Simulation summary

Task: estimate the r²SCAN result for K2InBiI6 (R3).
Answer: mean electron effective mass 0.37 electron masses

Task: estimate the rVV10 result for SnWSSe3 (#6).
Answer: density of states within about 0.2 eV of the Fermi level 0.233 states/eV per atom

Task: estimate the r²SCAN result for ordered Rb0.5K2.5P (#156) (remark: doubtful).
Answer: hole mass (harmonic mean over directions) 1.792 m_e

Task: estimate the GGA-PBEsol result for LaCuCdAs2 (#156).
Answer: volume 22.3 Å³ per atom

Task: estimate the TASK result for C6H16Al2Cl4N2 (#2) (at a pressure of 0.5 GPa).
Answer: hole mass (harmonic mean over directions) 3.176 m_e

Task: estimate the HSE result for Zn2GeSn3O6 (#8).
Answer: density 5.479 g/cm³, mean distance to the nearest neighbour 2.079 Å, lattice constant a 15.20 Å, lattice constant b 5.323 Å, lattice constant c 5.118 Å and β of the conventional cell 106.3 °

Q: What does r2SCAN+rVV10 give for Fe2Pd3Ni3 (#47)?
A: The lowest optical phonon at the zone centre (negative if imaginary) is 122.2 cm⁻¹.

Q: What does PET-MAD-S 1.6 (machine-learned potential) give for ordered Sn1.5Si2.5C3 (#160)?
A: The formation energy is 0.78 eV per atom.

Task: estimate the revTPSS result for Ca2ZrTiO6 (#123).
Answer: formation energy -3.12 eV per atom

Q: What does PET-OMAD-S (machine-learned potential) give for Ti2InN (#160) (under biaxial strain of -3% in the (11-20) plane)?
A: The volume is 13.5 Å³ per atom.

Q: What does r²SCAN give for Co4Pt5Cu (P4/mmm) (+1% biaxial strain in the (001) plane)?
A: The volume is 13.5 Å³ per atom.

Task: estimate the r2SCAN+D4 result for carbon dioxide (#64) (at a pressure of 0.5 GPa).
Answer: volume 13.0 Å³ per atom
Experimentally, CO2 (Pa-3) at ambient pressure has a volume of 14.82 Å³/atom (150 K, diffraction).